NbS₂ (P-3m1, trigonal) by r2SCAN+rVV10 -> volume 19.6 Å³/atom
SrHfSb₂Te₂ (P4mm, tetragonal) by r2SCAN0 -> theoretical band gap 0.00 eV
Na₂In₂S₃ (C2/m, monoclinic), (010) biaxial strain, ε = +1.6% by RPBE -> theoretical band gap 1.54 eV
AgPbAs (P4₂/mmc, tetragonal) by optB88-vdW -> density of states within about 0.2 eV of the Fermi level 0.242 states/eV per atom
Ti₂Nb₃N₅ (C2/m, monoclinic), under uniaxial strain of +2% in the [100] direction, other dimensions fixed by r2SCAN -> density of states within about 0.2 eV of the Fermi level 0.415 states/eV per atom, energy relative to the unstrained cell 5.096 meV/atom, uniaxial stress, positive in tension 8.462 GPa
CdFe₂O₄ (I4₁/amd, tetragonal) by PBEsol -> lowest optical phonon at the zone centre (negative if imaginary) 96.22 cm⁻¹
AgBiO₂ (C2/m, monoclinic) by PBEsol -> density 8.068 g/cm³, mean distance to the nearest neighbour 2.066 Å, lattice constant a 12.39 Å, lattice constant b 3.540 Å, lattice constant c 6.614 Å, β of the conventional cell 98.26 °
Y₂In₃N₅ (R-3m, rhombohedral) by MACE-MPA-0 (machine-learned potential) -> volume 13.8 Å³/atom
HfNi₂Si₂ (I4/mmm, tetragonal) by r2SCAN -> density of states within about 0.2 eV of the Fermi level 0.490 states/eV per atom
B20 AuBe by r2SCAN -> volume 12.9 Å³/atom; vs observed: volume = 12.71 Å³/atom (diffraction)
BaSiN2 (R3m) by PET-MAD-S 1.6+D3(BJ) (machine-learned potential) -> formation energy -0.46 eV/atom
Ni₂AuAg (P2/m, monoclinic) by EAM (force field) -> volume 14.4 Å³/atom
FePtNi4 (P3m1), +1% biaxial strain in the (0001) plane by PET-OMat-S (machine-learned potential) -> energy relative to the unstrained cell 2.813 meV/atom, mean in-plane stress, positive in tension 3.669 GPa
WSe₃ (P4/ncc, tetragonal) by PBEsol -> formation energy -0.05 eV/atom
LaAgZnAs₂ (P3m1, trigonal), under +1.8% shear between [1-100] and [0001] by PBEsol -> lowest optical phonon at the zone centre (negative if imaginary) 53.88 cm⁻¹
wurtzite InN by HSE06 -> theoretical smallest direct gap 0.573 eV; vs observed: band gap = 0.7 eV (wurtzite, 298 K, approximate)
LiInSe₂ (P-4m2, tetragonal) by r2SCAN -> theoretical band gap 1.69 eV; vs observed: LiInSe2 (Pna21): band gap = 2.86 eV
Rb₃Sb₂Cl₉ (P321, trigonal) by PBEsol -> mean electron effective mass 0.89 m_e
S (Pm-3m, cubic) by SCAN -> volume 17.0 Å³/atom; vs observed: S (Fddd): volume = 25.78 Å³/atom (diffraction)
Sn₂S₃Se (P3m1, trigonal), (0001) biaxial strain, ε = +0.5% by GW (G₀W₀@LDA) -> theoretical band gap 0.93 eV
cubic Rb₂Se, (110) biaxial strain, ε = +1.6% by GW (G₀W₀@PBE) -> theoretical band gap 3.19 eV
In₄Al₄As₇Sb (Pm, monoclinic) by MACE-MPA-0 (machine-learned potential) -> lowest optical phonon at the zone centre (negative if imaginary) 40.60 cm⁻¹
Sc₂Se₂Te, atomically thin sheet by PBE -> lowest optical phonon at the zone centre (negative if imaginary) 51.80 cm⁻¹
Pt₃Fe (Pm-3m, cubic), in the Ni₃Fe lattice by SevenNet-0 (machine-learned potential) -> shear modulus (Hill average) 45.51 GPa, Young's modulus (Hill average) 135.2 GPa, elastic constant C11 1625 GPa, elastic constant C12 1459 GPa, elastic constant C44 29.69 GPa, Poisson's ratio (Hill average) 0.485